r2SCAN run on FeCoPtNi (space group Pmmm) finished: density of electronic states g(E) within roughly 0.2 eV on either side of the Fermi level = 0.460 states/eV per atom, mean Fermi speed = 4.633 10⁵ m/s, spin polarisation in the vicinity of the Fermi level = -37.14 %, maximum site-projected spin moment = 3.131 μ_B
r2SCAN run on Co3RuSi4 (space group R3, No. 146), biaxially strained by +2% in the (0001) plane finished: density of electronic states g(E) within roughly 0.2 eV on either side of the Fermi level = 0.502 states/eV per atom, spin polarisation in the vicinity of the Fermi level = -59.73 %, maximum site-projected spin moment = 0.480 μ_B
MS2 run on CoIr2PtSi4 (space group Pm, No. 6) finished: density of electronic states g(E) within roughly 0.2 eV on either side of the Fermi level = 0.245 states/eV per atom
PBEsol run on MoZrN2 (space group R-3m, No. 166) finished: density of electronic states g(E) within roughly 0.2 eV on either side of the Fermi level = 0.528 states/eV per atom, mean Fermi speed = 4.953 10⁵ m/s
WC run on B2 AlCo, biaxially strained by +2% in the (001) plane finished: density of electronic states g(E) within roughly 0.2 eV on either side of the Fermi level = 0.483 states/eV per atom, mean Fermi speed = 2.693 10⁵ m/s
WC run on L12 Ni3Ge (space group Pm-3m, No. 221) (remark: doubtful) finished: density of electronic states g(E) within roughly 0.2 eV on either side of the Fermi level = 0.489 states/eV per atom
r2SCAN run on ordered Hf0.2Ti0.8N (space group I4/m, No. 87) finished: density of electronic states g(E) within roughly 0.2 eV on either side of the Fermi level = 0.413 states/eV per atom
PBE run on CrHf3C2N2 (space group P4mm, No. 99), biaxially strained by +0.5% in the (001) plane finished: density of electronic states g(E) within roughly 0.2 eV on either side of the Fermi level = 0.239 states/eV per atom, spin polarisation in the vicinity of the Fermi level = 20.87 %, maximum site-projected spin moment = 2.727 μ_B, strain energy per atom = 0.942 meV per atom, mean in-plane stress σ∥ (positive = tensile) = 2.680 GPa
PBEsol run on ordered WSi0.5Ge0.5 (space group C2/m, No. 12) (remark: doubtful: it relaxed to a cell whose proportions differ from the given one's by over 8%) finished: density of electronic states g(E) within roughly 0.2 eV on either side of the Fermi level = 0.664 states/eV per atom, mean Fermi speed = 6.604 10⁵ m/s
PW91 run on Al2Ga (space group C2/c, No. 15), P = 16 GPa finished: density of electronic states g(E) within roughly 0.2 eV on either side of the Fermi level = 0.347 states/eV per atom
LAK run on ReMoS2Te2 (space group P3m1, No. 156) finished: density of electronic states g(E) within roughly 0.2 eV on either side of the Fermi level = 0.407 states/eV per atom
PBE run on Ni5CuFe2 (space group Pmmm, No. 47) finished: density of electronic states g(E) within roughly 0.2 eV on either side of the Fermi level = 0.762 states/eV per atom, spin polarisation in the vicinity of the Fermi level = -54.47 %, maximum site-projected spin moment = 2.916 μ_B
r2SCAN run on ZrTiCrN3 (space group P3m1, No. 156) finished: density of electronic states g(E) within roughly 0.2 eV on either side of the Fermi level = 0.343 states/eV per atom, spin polarisation in the vicinity of the Fermi level = -5.31 %, maximum site-projected spin moment = 2.572 μ_B
PBE run on RuPdZn2 (space group Pmm2) finished: density of electronic states g(E) within roughly 0.2 eV on either side of the Fermi level = 0.705 states/eV per atom, mean Fermi speed = 3.686 10⁵ m/s
PBEsol run on fcc Au finished: density of electronic states g(E) within roughly 0.2 eV on either side of the Fermi level = 0.282 states/eV per atom, mean Fermi speed = 13.42 10⁵ m/s, polycrystalline shear modulus in the Voigt-Reuss-Hill approximation = 25.08 GPa, Young's modulus (Voigt–Reuss–Hill average) = 71.85 GPa, C11 = 195.8 GPa, C12 = 167.9 GPa [experiment: shear modulus 27 GPa (polycrystal, pure, annealed), Young's modulus 78.5 GPa (fcc), C11 186 GPa (fcc, single crystal, 298 K), C12 157 GPa (fcc, single crystal, 298 K)]
r2SCAN run on MoCrN2 (space group P-3m1, No. 164), +2.25% [1-100] uniaxial strain finished: density of electronic states g(E) within roughly 0.2 eV on either side of the Fermi level = 0.643 states/eV per atom, mean Fermi speed = 4.492 10⁵ m/s
LDA run on Mn4GaAlB4 (space group C2/m), +0.5% biaxial strain in the (010) plane finished: density of electronic states g(E) within roughly 0.2 eV on either side of the Fermi level = 0.692 states/eV per atom, spin polarisation in the vicinity of the Fermi level = 18.11 %, maximum site-projected spin moment = 0.318 μ_B
PBE run on NiCu2Be (space group P4/mmm) finished: density of electronic states g(E) within roughly 0.2 eV on either side of the Fermi level = 0.278 states/eV per atom, mean Fermi speed = 6.403 10⁵ m/s
LDA run on simple cubic Si finished: density of electronic states g(E) within roughly 0.2 eV on either side of the Fermi level = 0.416 states/eV per atom, mean Fermi speed = 13.55 10⁵ m/s
r2SCAN run on MoWO5 (space group Amm2, No. 38) finished: density of electronic states g(E) within roughly 0.2 eV on either side of the Fermi level = 0.287 states/eV per atom
LDA run on Al2Au2Pr (space group P4/nmm, No. 129) (remark: doubtful) finished: density of electronic states g(E) within roughly 0.2 eV on either side of the Fermi level = 2.983 states/eV per atom, spin polarisation in the vicinity of the Fermi level = 81.06 %
r2SCAN run on fcc Cu finished: density of electronic states g(E) within roughly 0.2 eV on either side of the Fermi level = 0.285 states/eV per atom, mean Fermi speed = 11.41 10⁵ m/s, polycrystalline shear modulus in the Voigt-Reuss-Hill approximation = 58.15 GPa, Young's modulus (Voigt–Reuss–Hill average) = 155.9 GPa, νH = 0.341, longitudinal sound velocity vl (polycrystalline) = 5.107 km s⁻¹ [experiment: shear modulus 46 GPa (298 K, annealed), Young's modulus 120 GPa (293 K, soft), Poisson's ratio 0.363 (four-point resistance during three-point bending), longitudinal speed of sound 4560 m/s]
revTPSS run on Zn3Sb2 (space group Pn-3m, No. 224) (remark: doubtful) finished: density of electronic states g(E) within roughly 0.2 eV on either side of the Fermi level = 0.284 states/eV per atom
PBEsol run on Ga2TeS (space group P4/mmm), at 1 GPa finished: density of electronic states g(E) within roughly 0.2 eV on either side of the Fermi level = 0.311 states/eV per atom, mean Fermi speed = 9.569 10⁵ m/s